Simulation summary

orthorhombic calcium fluoride by PET-MAD-S 1.6+D3(BJ) (machine-learned potential) → volume 12 Å³/atom [experiment: CaF2 (Fm-3m): volume = 13.59 Å³/atom (diffraction)]
B2NP (Cm), ε_biax = +1.5% in the (001) plane by MACE-MPA-0 (machine-learned potential) → energy relative to the unstrained cell 3.832 meV/atom, mean in-plane stress, positive in tension 4.600 GPa
ZrGeSiO6 (P2), at 5 GPa by PET-OMat-S (machine-learned potential) → volume 18 Å³/atom
rock salt titanium nitride (Fm-3m) by MS2 → volume 9 Å³/atom [experiment: volume = 9.49 Å³/atom (diffraction)]
Mg2ZnO3 (I4/mmm), ε_biax = -1.6% in the (001) plane by DFT (PBEsol) → strain normal to the (001) plane 1.326 %
Sc2InGaO6 (P-3m1), +1.5% uniaxial deformation along [11-20] by DFT (PBE) → theoretical smallest direct gap 1.980 eV
Ga2AlPAs2 (Pm), ε_biax = -2% in the (001) plane by GFN1-xTB (tight binding) → energy relative to the unstrained cell 7.576 meV/atom, mean in-plane stress, positive in tension -2.834 GPa
Mn3GeO4 (Cm), +1% uniaxial deformation along [010] by rev-vdW-DF2 → lattice constant a 4.279 Å, lattice constant b 4.159 Å, lattice constant c 10.59 Å, density 5.391 g/cm³, mean distance to the nearest neighbour 2.036 Å, shortest distance from Ge to its first shell of neighbours 1.889 Å
BaCaTi2O6 (P4/mmm), ε_biax = +1.5% in the (001) plane by DFT (PBE) (remark: doubtful) → hole mass (harmonic mean over directions) 1.181 m_e
vanadium dioxide (P4_2/mnm), with the lattice vectors of TaO2 by DFT (PBEsol) → mean distance to the nearest neighbour 1.922 Å, mean distance from the V site to its 6 nearest neighbours 2.020 Å
VSeTe, nanosheet, with the lattice vectors of MoSeTe by DFT (PBE) → lowest optical phonon at the zone centre (negative if imaginary) 102.1 cm⁻¹
D022 Pd3Ta (I4/mmm) by MACE-MPA-0 (machine-learned potential) → bulk modulus 229 GPa